| Crystal | Space group | Case | experimental value | Functional | Remark | Result |
|---|---|---|---|---|---|---|
| orthorhombic Cu2GaAl3 | Pmmm, no. 47 | - | - | GGA-PBEsol | - | calculated Eg 0.00 eV |
| orthorhombic CuSnO2 | Imma, no. 74 | under biaxial strain of +2% in the (100) plane | - | GGA-PBEsol | - | a 5.291 Å; lattice parameter b 5.518 Å; lattice parameter c 9.457 Å; mass density 5.154 g/cm3; mean nearest-neighbour distance 2.014 Å; shortest bond length from O to its first coordination sphere 1.938 Å |
| HgIn | R-3m | -1.5% biaxial strain in the (0001) plane | - | rSCAN | - | density of states N(E) averaged over approximately EF ± 0.2 eV 0.427 states/eV per atom; average Fermi velocity 12.50 10⁵ m/s |
| tetragonal Pb2MgMoO6 | I4/m, no. 87 | under biaxial strain of -3% in the (001) plane | - | HSE06@PBE | - | calculated minimum direct energy gap 3.542 eV |
| trigonal HgZn2S3 | P3m1, no. 156 | - | - | SCAN | - | electron effective mass 0.14 m₀ |
| cubic ScSn3Si4 | Pm-3m, no. 221 | at the lattice parameters of ScSn3As4 | - | MACE-MPA-0 (machine-learned potential) | - | bulk modulus 49 GPa |
| rhombohedral RuCoNi2Al4 | R-3m, no. 166 | - | - | GGA-PBE | - | V/N 12.4 Å³/atom |
| orthorhombic CsInCl2 | Cmcm, no. 63 | - | - | GGA-PBE | - | formation energy -1.38 eV/atom |
| orthorhombic SrZn2 | Cmmm, no. 65 | - | - | GGA-PBEsol | - | formation energy -0.20 eV/atom |
| trigonal MnCo2 | P-3m1, no. 164 | external pressure of 2.5 GPa | - | DFT-LDA | - | V/N 9.7 Å³/atom |
| rhombohedral AlGa3O6 | R3, no. 146 | - | - | r2SCAN+D3(BJ) | - | harmonic average of the effective mass of holes over crystal directions 1.496 m₀ |
| In2Ga6Se5S3 | P3m1 | - | - | PBEsol+D3(BJ) | - | harmonic average of the effective mass of holes over crystal directions 0.231 m₀ |
| orthorhombic ScInN2 | Pmn21, no. 31 | uniaxially strained by +2.4% along [001] | - | r2SCAN meta-GGA | - | maximum distance from N to its first-shell neighbors 2.181 Å; average lateral strain -0.968 % |
| trigonal GeSi4C5 | P3m1, no. 156 | - | - | PET-OMat-S (machine-learned potential) | - | formation energy -0.13 eV/atom |
| monoclinic Ni2PAsSe6 | Cm, no. 8 | -3.6% biaxial strain in (001), no Poisson relaxation | - | rev-vdW-DF2 | - | mean nearest-neighbour distance 2.334 Å; shortest bond length from P to its first coordination sphere 2.238 Å; maximum distance from P to its first-shell neighbors 2.495 Å |
| monoclinic La2V2O9 | C2/m, no. 12 | - | - | GGA-PBE | - | density of states N(E) averaged over approximately EF ± 0.4 eV 0.122 states/eV per atom |
| MgGeN2 | P3m1 | - | - | PET-OMat-S (machine-learned potential) | - | V/N 12.3 Å³/atom |
| orthorhombic CaZrRh2In10 | Pmmm, no. 47 | uniaxially strained by -2.4% along [001] | - | GGA-PBE | - | V/N 22.8 Å³/atom |
| TaNb3N4 | C2/m | - | - | LAK | - | density of states N(E) averaged over approximately EF ± 0.2 eV 0.348 states/eV per atom |
| hexagonal YNb3C3 | P-6m2, no. 187 | - | - | PET-OMAD-S (machine-learned potential) | doubtful: it relaxed to a cell whose proportions differ from the given one's by over 8% | formation energy 0.10 eV/atom |
| monoclinic Mo4Se3Te5 | Pm, no. 6 | -3% biaxial strain in (001), no Poisson relaxation | - | rev-vdW-DF2 | - | calculated minimum direct energy gap 0.721 eV |
| rock-salt PbTe | - | - | volume 33.61 Å³/atom (298 K, diffraction) | SCAN | - | V/N 34.1 Å³/atom |
| trigonal GeSc4Te7 | P-3m1, no. 164 | - | - | GGA-PBE | doubtful: it includes the strain energy of another functional's geometry | formation energy -0.99 eV/atom |
| Mg4As2Se | P4/mmm | - | - | GGA-PBEsol | - | formation energy -0.51 eV/atom |